The (041) surface of CsNaBa2Hg2Se2S2F2 (space group C2/m) was studied in r2SCAN+rVV10 (remark: perhaps lowered by a distortion), where its specific surface energy equals 0.43 J/m2.
Within r²SCAN, Hg3Zn3Se4S2 (space group Fdd2) is found to have an optical dielectric constant calculated with r2SCAN of 8.23.
Y3AuO6 (space group P-1) was studied in HSE, where its computed bandgap equals 3.60 eV.
Within r²SCAN, Li2MgZrO4 (space group Imm2) is found to have a ΔE_f of -2.96 eV atom⁻¹.
Within r²SCAN, Os2GaAl3 (space group C2) is found to have a ΔE_f of -0.52 eV atom⁻¹.
the RuTeSe (100) surface (space group P213) was studied in r²SCAN, where its specific surface energy equals 0.95 J/m2.
Interstitial H (H_i) in W2MoCl6 (space group Cmce) was studied in the study of a defect in DD-RSH-CAM (with r2SCAN+rVV10's lattice and size correction), where its DD-RSH-CAM formation energy of H_i⁺ at the VBM referenced to H2 gas equals -0.46 eV.
Ta12SnSe3 (space group P4mm) was studied in r2SCAN+rVV10, where its total magnetic moment per atom equals 0.00 Bohr magnetons per atom.
Cs2HfI6 (space group Fm-3m) was studied in r2SCAN+rVV10, where its G equals 8 GPa and its modulus of elasticity in tension equals 20 GPa.
W3TeSe5 (space group Cm) was studied in G₀W₀@r2SCAN (with r2SCAN's spin-orbit coupling added), where its computed min. direct gap (G0W0, incl. SOC) equals 1.51 eV and its computed difference between the direct and fundamental band gaps (G0W0+SOC) equals 0.28 eV.
BiSc2O2 (space group I4/mmm) was studied in r²SCAN, where its ΔE_f equals -2.78 eV atom⁻¹.
Within r2SCAN+rVV10, without spin-orbit coupling, over all directions, MgBeTe2 (space group Pna21) is found to have an electron effective mass m* of 0.44 mₑ.
AlN (space group P6cc) was studied in r²SCAN, where its mean atomic volume equals 12.9 Å3/atom. When AlN (P63mc) is measured, the volume is 10.43 Å³/atom (diffraction).
Y12ZrPd12Sn11 (space group Amm2) was studied in r²SCAN (remark: the magnetic order is undecided), where its total magnetic moment per atom equals 0.01 Bohr magnetons per atom.
Within r²SCAN, Co28Al (space group I-43m) is found to have a G of 69 GPa and a modulus of elasticity in tension of 187 GPa.
Li8SrPb3Ge4S16 (space group I-4m2) was studied in HSE06 with spin-orbit coupling, where its spin–orbit lowering of the HSE06 gap E_g equals 0.78 eV.